Simulation summary

crystal & symmetry & system & functional & remark & result & measured \\
\hline
Ag2AuTlTiO4 & P-42m & - & MACE-MPA-0 (machine-learned potential) & - & average volume per atom 21.4 Å³ per atom & - \\
MgBe2P2 & P-3m1 & - & B1WC & - & calculated E$_{g}$^dir 3.652 eV & - \\
Pb$_{5}$C$_{4}$Ge & I$\bar{4}$m2 & (001)-plane biaxial strain: +0.5% & TPSS & - & density of states N(E) averaged over approximately E$_{F}$ ± 0.2 eV 0.136 states/eV per atom & - \\
MgGe$_{2}$I$_{6}$ & C2/m & - & SCAN+rVV10 & - & calculated band gap 2.44 eV & - \\
ordered Ga$_{0.5}$Al$_{0.5}$N & P4/mmm & uniaxial strain ∥ [100]: +1.5% & PET-MAD-S 1.6+D3(BJ) (machine-learned potential) & - & average volume per atom 8.8 Å³ per atom & - \\
Rb$_{2}$CuAuO$_{4}$ & Amm2 & - & GGA-PBEsol & - & average volume per atom 20.5 Å³ per atom & - \\
InNbO$_{4}$ & P2$_{1}$2$_{1}$2 & - & MS1 & - & calculated E$_{g}$^dir 2.663 eV & - \\
In3SbTe2 & P-3m1 & - & HSE & - & calculated band gap 0.00 eV & - \\
ordered Sn$_{0.125}$Si$_{0.875}$ & Cm & (001)-plane biaxial strain: -0.8% & GFN1-xTB (tight binding) & - & softest optical mode frequency at q = 0 (negative if unstable) 54.42 cm⁻¹ & - \\
V$_{4}$ZrS$_{5}$Se$_{5}$ & P3m1 & - & MS-PBEl & - & calculated band gap 0.00 eV & - \\
4H-Ge & - & P63/mmc starting geometry & GGA-PBEsol & - & average volume per atom 22.8 Å³ per atom & Ge (Fd-3m): volume 22.64 Å³/atom (298 K, diffraction) \\
NiV$_{2}$O$_{6}$ & C2/m & - & GGA-PBEsol & without LO-TO splitting & highest optical phonon frequency at Γ 962 cm⁻¹ & - \\
CaNiZnAl$_{2}$ & I4mm & - & HSE & - & average volume per atom 18.3 Å³ per atom & - \\
MoPdNi2Ge2 & P4mm & -1% uniaxial strain along [001] & HSE & - & calculated band gap 0.00 eV & - \\
TiFe$_{3}$CoAu & R3m & - & r²SCAN & doubtful & average volume per atom 13.2 Å³ per atom & - \\
orthorhombic SiSe2 & Ibam & at 1 GPa & r2SCAN+D3(BJ) & doubtful: two programs disagree under rev-vdW-DF2 & cell length b 9.359 Å; volume change -6.353 % & SiSe2 (Ibam): a = 5.76, b = 6.03, c = 9.76 Å (diffraction, on the paper's own axes) \\